DFT results

Q: What does DFT (r2SCAN) give for Mn2B2Si in Cmmm, No. 65 (-0.8% equibiaxial strain in (001))?
A: The atomic volume is 8.3 Å³ per atom.

Task: estimate the DFT (PBEsol) result for AgKRbAs in P2_1/m, No. 11.
Answer: atomic volume 30.4 Å³ per atom

Q: What does DFT (PBEsol) give for CuAgHgSiTe4 in I-4?
A: The atomic volume is 28.9 Å³ per atom.

Task: estimate the DFT (PBEsol) result for BiAgO2 in P2_1/m, No. 11.
Answer: atomic volume 17.5 Å³ per atom

Q: What does hybrid DFT (HSE06) give for Pd2VTa in P4mm, No. 99?
A: The atomic volume is 15.2 Å³ per atom.

Task: estimate the vdW-DF result for ZrZn2O4 in Imma, No. 74.
Answer: atomic volume 12.7 Å³ per atom

Q: What does DFT (r2SCAN) give for Al5AsSb4 in R3m?
A: The atomic volume is 28.2 Å³ per atom.

Task: estimate the SevenNet-0 (machine-learned potential) result for ordered Sc3Si0.5Ge0.5C in Fm-3m, No. 225.
Answer: atomic volume 17.2 Å³ per atom

Q: What does DFT (PBEsol) give for LaZr3 in P4/mmm?
A: The atomic volume is 24.5 Å³ per atom.

Q: What does DFT (r2SCAN) give for YLiS2 in I4_1/amd, No. 141?
A: The atomic volume is 20.6 Å³ per atom.

Task: estimate the DFT (r2SCAN) result for GaSc2N3 in I4/mmm, No. 139 (+1% equibiaxial strain in (001)).
Answer: atomic volume 11.0 Å³ per atom

Q: What does EAM (force field) give for Ta2PtTi3 in R-3m?
A: The atomic volume is 17.9 Å³ per atom.

Task: estimate the MS0 result for RuCuP in F-43m.
Answer: atomic volume 13.3 Å³ per atom

Task: estimate the DFT (r2SCAN) result for SnPbK2As2 in P3m1, No. 156.
Answer: atomic volume 32.5 Å³ per atom

Task: estimate the DFT (LDA) result for ordered HgSi0.75Ge0.25Se in Cm, No. 8.
Answer: atomic volume 21.6 Å³ per atom

Q: What does PET-OMAD-S (machine-learned potential) give for ordered Zn0.25Cd0.75CN2 in R-3m, No. 166?
A: The atomic volume is 12.4 Å³ per atom.

Task: estimate the PET-OMat-S (machine-learned potential) result for Co4AsP3SeS3 in R3, No. 146.
Answer: atomic volume 13.9 Å³ per atom

Task: estimate the PET-OMat-S (machine-learned potential) result for Ir5Co in P4/mmm.
Answer: atomic volume 13.9 Å³ per atom

Q: What does SCAN give for ordered Ga0.5Al1.5NAs in P3m1, No. 156?
A: The atomic volume is 16.2 Å³ per atom.

Task: estimate the DFT (r2SCAN) result for PdGe2 in Pnnm, No. 58.
Answer: atomic volume 17.6 Å³ per atom

Q: What does MACE-MPA-0 (machine-learned potential) give for SnTiO4 in I-4m2, No. 119?
A: The atomic volume is 13.0 Å³ per atom.

Task: estimate the r2SCAN-L result for TaRh2 in Cmmm.
Answer: atomic volume 15.2 Å³ per atom

Task: estimate the DFT (PBEsol) result for Pt2CoMn9 in P-3m1, No. 164 (remark: not the ground state).
Answer: atomic volume 11.2 Å³ per atom

Q: What does HSEsol give for fluorite-type FeSi2 (+0.5% equibiaxial strain in (111))?
A: The atomic volume is 12.3 Å³ per atom.
Experimentally, unstrained FeSi2 (P4/mmm) has a volume of 12.47 Å³/atom (diffraction).